When C₁₆H₂₈AgN₂O₂ (space group C2/c) is calculated with rVV10, the average volume per atom is 9 A^3/atom. When Ge₆Se₅Te (space group C2/m) is calculated with r²SCAN, the unit cell dimension a is 17.64 Å, the b lattice parameter is 3.983 Å, the lattice constant c is 8.287 Å, the calculated density is 5.604 g/cm³, the average nearest-neighbor distance is 2.680 Å and the angle β between the conventional lattice vectors a and c is 102.8 deg. When He (space group Fm3̄m) (at a pressure of 4 GPa) is calculated with HSE06+D3, the polycrystalline Poisson's ratio ν (Hill average) is 0.331. We ran optB88-vdW on Mo₅RuGe₂ (molybdenum ruthenium germanide) (space group P4̄m2) and found that its electronic density of states near the Fermi level (within about 0.2 eV) is 0.708 states/eV per atom. We ran OFR2 on CdSnSSe (space group Pmm2) (at 4 GPa) and found that its electronic density of states near the Fermi level (within about 0.2 eV) is 0.238 states/eV per atom. We ran r2SCAN+rVV10 on C₆H₁₂Cl₂HgN₄O₃ (space group P1̄) and found that its average volume per atom is 10 A^3/atom. Experimentally, it has a volume of 10.76 Å³/atom (294 K, diffraction). When the Ta-Cr compound Ta₅Cr₄ (space group I4/mmm) is calculated with r²SCAN, the average volume per atom is 15 A^3/atom. We ran TM on TiMn₂Te₆ (titanium manganese telluride) (space group C2/m) (+4.5% [010]/[001] shear strain) and found that its calculated VBM–CBM gap is 0.0 eV. We ran r²SCAN on the Au-Zn-Ga compound Au₂ZnGa₃ (space group Pn3̄m) and found that its incompressibility is 97 GPa. When the Cs-Ba-Hg-Bi compound CsBaHgBi (space group F4̄3m) is calculated with r²SCAN, the average volume per atom is 42 A^3/atom. When Tl₃AsS₃ (space group R3m) (-0.8% (0001) biaxial strain) is calculated with GGA-PBEsol (remark: doubtful), the mean electronic dielectric constant ε∞ is 11.56 and the n∞ (orientational average) is 3.400. We ran HSE06+D3(BJ) on CH₃SiNO (space group Pnma) (at a pressure of 2 GPa) and found that its calculated VBM–CBM gap is 7.1 eV.